Crystal  Symmetry  Case  experiment  Theory  Remark  Result
VNaCs2ClF5  I4mm, tetragonal  spins alternating (001) planes  -  PBEsol  -  net magnetic moment 0.00 μB per atom
intermetallic Hf4RuRh  P4/mmm, tetragonal  -  -  MS-B86bl  -  density of states within about 0.2 eV of the Fermi level 0.730 states/eV per atom
Ir2Co3  I4/mmm  -  -  PBEsol  -  net magnetic moment 0.93 μB per atom
Al2Ga2N3Sb  Cm, monoclinic  -  -  r2SCAN  -  density 4.426 g/cm³; mean distance to the nearest neighbour 1.988 Å; lattice constant a 12.95 Å; lattice constant b 3.247 Å; lattice constant c 6.986 Å; β of the conventional cell 114.1 °
carbon disulphide  P42/mnm, tetragonal  -  -  HSE06+D3  -  theoretical band gap 4.05 eV
C18H14N2O2Te2  P21/c, monoclinic  -  -  rVV10  -  theoretical smallest direct gap 1.542 eV
platinum lead germanide (Pt10PbGe)  Pmmm, orthorhombic  on the lattice of Pt10SnPb  -  r2SCAN  -  bulk modulus 195 GPa
wurtzite zinc(II) selenide  -  started as wurtzite  band gap = 2.8 eV (wurtzite)  GW (G0W0@r²SCAN)  -  theoretical smallest direct gap 2.631 eV
Na2SiSe3  Cmc21, orthorhombic  -  -  SevenNet-0 (machine-learned potential)  -  bulk modulus 21 GPa
TaIrCo4  F-43m  -  -  r2SCAN  doubtful  formation energy -0.22 eV per atom
intermetallic Mo3RhPt2  P3m1, trigonal  -  -  HSE06  -  density of states within about 0.2 eV of the Fermi level 0.683 states/eV per atom
intermetallic AgCu2Al  Pm, monoclinic  -1.2% uniaxial strain along [010]  -  r2SCAN  doubtful  energy relative to the unstrained cell 0.484 meV/atom
silicon dioxide  P21/c, monoclinic  -3% biaxial strain in the (001) plane  unstrained SiO2 (P3221): volume = 12.56 Å³/atom (diffraction)  BKS (force field)  doubtful  volume 14.0 Å³ per atom
C12H16NiO2S8  P-1, triclinic  -  -  HSE06+D3(BJ)  -  lowest optical phonon at the zone centre (negative if imaginary) 44.43 cm⁻¹
Sc8Si2N2Se3S  C2/m, monoclinic  -  -  BEEF-vdW  -  volume 18.0 Å³ per atom
intermetallic Cr2Pd3Pt5  Pm, monoclinic  spins alternating (001) planes  -  PBEsol  -  density of states within about 0.2 eV of the Fermi level 1.224 states/eV per atom; largest spin moment on one atom 2.507 μB; energy relative to the ferromagnetic start -153.8 meV per Cr atom